DFT results

We ran MACE-MPA-0 (machine-learned potential) on SnPbSe2 (R-3m, no. 166) and found that its volume per atom is 29 Å^3/atom.
As measured, Mg2PtSi (P63/mmc) has a volume of 16.73 Å³/atom (diffraction). We ran DFT (LDA) on Mg2PtSi (P63/mmc) and found that its volume per atom is 16 Å^3/atom.
We ran DFT-PBE on Cd3S2Se (P3m1, no. 156) (+0.75% equibiaxial strain in (0001)) and found that its calculated E_gap is 0.7 eV.
When ordered W0.5Mo0.5Se2 (P-6m2, no. 187) (+4.5% equibiaxial strain in (0001)) is calculated with PET-OMat-S+D3(BJ) (machine-learned potential), the elastic strain energy is 51.15 meV atom⁻¹ and the direction-averaged in-plane stress σ_ip (positive for tension) is 8.641 GPa.
We ran DFT-PBE on Co9Pd (Amm2, no. 38) and found that its ρ is 9.299 g/cm³, its average nearest-neighbor distance ⟨d_NN⟩ is 2.465 Å, its a is 4.073 Å, its cell parameter along the b axis is 12.73 Å, its unit cell dimension c is 4.386 Å and its mean Pd-site bond distance (CN = 12) is 2.569 Å.
We ran DFT (LDA) on Li2LaPb (Fm-3m, no. 225) and found that its DOS within ~0.2 eV of E_F is 0.425 states/eV per atom and its avg. Fermi velocity v_F is 5.482 10⁵ m/s.
When Ca4CSeI2 (C2/m) is calculated with DFT-PBE, the ρ is 3.738 g/cm³, the average nearest-neighbor distance ⟨d_NN⟩ is 2.780 Å, the a is 15.05 Å, the cell parameter along the b axis is 4.100 Å, the unit cell dimension c is 7.388 Å and the cell angle beta (conventional cell) is 100.1 deg.
We ran DFT-r2SCAN on AgIn (P-3m1) (+1% biaxial strain in the (0001) plane) and found that its a is 3.236 Å, its unit cell dimension c is 9.424 Å, its ρ is 8.654 g/cm³, its average nearest-neighbor distance ⟨d_NN⟩ is 2.902 Å, its minimum distance from Ag to its nearest neighbors is 2.840 Å and its largest Ag–ligand distance in the first coordination shell is 3.236 Å.
Experiment gives unstrained BaB2S4 (Cc) a volume of 20.99 Å³/atom (diffraction). We ran DFT-PBEsol on BaB2S4 (Cc, no. 9) (+2.4% equibiaxial strain in (100)) and found that its volume per atom is 21 Å^3/atom.
When Ga2AlSbAs2 (I-4m2) is calculated with DFT-PBE, the calculated direct band gap is 0.334 eV.
As measured, Fe0.5Ni0.5 (alloy, Fm-3m) has an ordered moment of 2.54 μB (single crystal, for Fe, 300 K, disordered, neutron scattering). When NiFe (C2/m, no. 12) is calculated with DFT-r2SCAN, the DOS within ~0.2 eV of E_F is 0.788 states/eV per atom, the avg. Fermi velocity v_F is 3.398 10⁵ m/s, the degree of spin polarisation around E_F is -65.92 % and the largest local magnetic moment (spin contribution) is 2.910 Bohr magnetons.
We ran DFT-PBE on ordered Ge1.5Si1.5N4 (Pm, no. 6) (-1% equibiaxial strain in (001)) and found that its volume per atom is 12 Å^3/atom.
When Sc3AlO6 (R3, no. 146) is calculated with DFT-PBEsol, the ρ is 4.002 g/cm³, the average nearest-neighbor distance ⟨d_NN⟩ is 1.972 Å, the a is 5.185 Å, the unit cell dimension c is 13.78 Å and the mean Sc-site bond distance (CN = 6) is 2.115 Å.
When huanzalaite (magnesium tungstate) (+1.6% equibiaxial strain in (100), other strain components zero) is calculated with DFT-r2SCAN, the elastic strain energy is 5.590 meV atom⁻¹ and the direction-averaged in-plane stress σ_ip (positive for tension) is 5.440 GPa.
When Ruddlesden-Popper Ba2RuO4 (uniaxially strained by +1% along [100]) is calculated with MACE-MPA-0 (machine-learned potential), the volume per atom is 16 Å^3/atom.
We ran HSEsol on an atomically thin sheet of cobalt chloride and found that its electron affinity (EA) is 4.2 eV.
When SnMoS4 (P-6m2, no. 187) (+4.5% uniaxial deformation along [0001], cell otherwise fixed) is calculated with PET-OMat-S+D3(BJ) (machine-learned potential), the lowest ω_opt(Γ) (< 0 if imaginary) is 20.68 cm-1.
In the lab, ZnSiO3 (C2/c) shows a volume of 11.05 Å³/atom (diffraction). We ran rigid-ion Morse (force field) on zinc metasilicate (C2/m, no. 12) (remark: doubtful: it relaxed to a cell whose proportions differ from the given one's by over 8%) and found that its volume per atom is 11 Å^3/atom.
We ran DFT-PBE on Ba2TiTaO6 (P4/mmm, no. 123) (-0.75% equibiaxial strain in (001)) and found that its DOS within ~0.2 eV of E_F is 0.233 states/eV per atom, its elastic strain energy is 1.891 meV atom⁻¹ and its direction-averaged in-plane stress σ_ip (positive for tension) is -2.739 GPa.
When Ge3Si5 (Cmm2) (+1.6% uniaxial strain along [010], other dimensions held) is calculated with GFN1-xTB (tight binding), the lowest ω_opt(Γ) (< 0 if imaginary) is 76.83 cm-1.
Experiment gives Cs2PdC2 (P-3m1) at ambient pressure a highest zone-centre phonon of 1841 cm⁻¹ (powder, Raman). We ran DFT-PBE on Cs2PdC2 (P-3m1, no. 164) (at a pressure of 1 GPa) (remark: without LO-TO splitting) and found that its highest phonon wavenumber at q = 0 (without LO–TO splitting) is 1830 cm-1.
We ran PET-OMat-S+D3(BJ) (machine-learned potential) on GaAlO3 (R3c, no. 161) and found that its volume per atom is 9 Å^3/atom.
When an atomically thin sheet of ordered SnS0.5Se0.5 (cell parameters taken from Pb2SSe) is calculated with DFT-PBEsol (remark: without LO-TO splitting), the highest phonon wavenumber at q = 0 (without LO–TO splitting) is 279 cm-1.
When BaPI (Cc, no. 9) is calculated with SevenNet-l3i5 (machine-learned potential) (remark: without LO-TO splitting), the highest phonon wavenumber at q = 0 (without LO–TO splitting) is 173 cm-1.